Computed values

1. LaZnAsN in No. 160: DFT-PBEsol θ_D from elastic constants 238.6 K
2. YZr5N6 in No. 12, (010) face, 9.7 Å film: DFT (LDA) (remark: doubtful: it includes the strain energy of another functional's geometry) surface energy 3.24 J/m2
3. Nb2Cu3Si in No. 194, Ta_Nb, 1 in 12: DFT-PBEsol energy of substitution 0.10 eV
4. SrRh2B2 in No. 70: DFT-r2SCAN lattice parameter a 6.033 angstrom, lattice parameter b 9.396 angstrom, cell parameter along the c axis 10.64 angstrom, density 6.939 g/cc, ⟨d_NN⟩ 2.297 angstrom, minimum interatomic distance 2.104 angstrom; vs measured: a = 5.989, b = 9.399, c = 10.672 Å (diffraction, on the paper's own axes)
5. Ca3STe2 in No. 194, (10-10) face, 3.7 Å film: DFT-PBEsol surface energy 0.70 J/m2
6. Rb2CoSe2 in No. 72, neutral Co_i, 30-atom cell: DFT-HSE06 (remark: not the ground state) calculated width of the largest electronic gap close to E_F 1.984 eV, calculated ε(lowest unoccupied) − ε(highest occupied) 1.984 eV, total magnetization of the cell 19 μ_B, maximum local spin moment 2.589 μ_B
7. Sc2MnS4 in C2/m, Au substituting for Mn, 1 in 4: r²SCAN+rVV10 total magnetization of the cell 4.026 μ_B, maximum local spin moment 4.400 μ_B
8. Rb2MoO2S2 in C2/c, (001) surface, 8.4 Å film: DFT (LDA) EA 3.37 eV
9. MgTi2O4 in Fd-3m, Ni substituting for Ti, 25% Ni: LDA (VWN) DOS near E_F (about ±0.4 eV) 0.532 states/eV per atom, spin polarisation in the vicinity of the Fermi level -25.08 %, total magnetization of the cell 1.538 μ_B, maximum local spin moment 1.330 μ_B
10. Ag (silver) in No. 63: DFT-r2SCAN DOS near E_F (about ±0.4 eV) 0.262 states/eV per atom
11. AgCoF4 in Cmmm, (010) surface, 7.2 Å film: r²SCAN+rVV10 (remark: not the ground state) net spin moment 0.67 μB per atom
12. Ag2MnCr2S6 in No. 12, (110) face, 10.1 Å film: DFT-r2SCAN ionization energy 5.40 eV
13. rhombohedral barium bismuthate, (11-20) face, 6.2 Å film: DFT-PBEsol ionization energy 5.29 eV
14. In2AlGa3P4As2 in No. 5: DFT-PBEsol bulk modulus B 74 GPa
15. HfMo2O8 (hafnium molybdate) in No. 164, free-standing 2D crystal, 1 layer: DFT-HSE06 EA 5.11 eV
16. Pt6Zn8Al in No. 148: PET-OMAD-S (machine-learned potential) bulk modulus B 142 GPa
17. Sr2CuCrO3S in No. 129, (100) face, 3.9 Å film: DFT-PBEsol net spin moment 0.38 μB per atom
18. bcc iron: DFT (LDA) DOS near E_F (about ±0.4 eV) 1.070 states/eV per atom, spin polarisation in the vicinity of the Fermi level 30.01 %, maximum local spin moment 2.150 μ_B; vs measured: ordered moment 2.2 μB (for Fe, polarized neutron diffraction)
19. PdPt2Sb2 in No. 166: MACE-MPA-0 (machine-learned potential) lowest Γ-point phonon frequency excluding acoustic modes (imaginary reported as negative) 63.74 cm-1
20. Sr4MoVO8 in No. 65: WC DOS near E_F (about ±0.4 eV) 0.300 states/eV per atom, spin polarisation in the vicinity of the Fermi level 40.93 %, maximum local spin moment 1.168 μ_B
21. Pd12AuSn3 in P4/mmm, neutral Pd vacancy (site 3 of 5), 32-atom cell: DFT-r2SCAN avg. 1NN radial relaxation around the defect (+ outward, − inward) -0.041 angstrom, largest displacement of a host atom 0.075 angstrom
22. LiZrRhPb in No. 216, (110) face, 11.5 Å film: rMS-RPBEl (remark: doubtful: it includes the strain energy of another functional's geometry) surface energy 1.44 J/m2
23. LaRuFeSi2 in No. 119: MACE-MPA-0 (machine-learned potential) (remark: without LO-TO splitting) highest Γ-point phonon frequency 369 cm-1
24. Mo3B2 in No. 127, Ge_Mo (6-fold site), 16.7% Ge: r²SCAN+SOC DOS near E_F (about ±0.4 eV) 0.459 states/eV per atom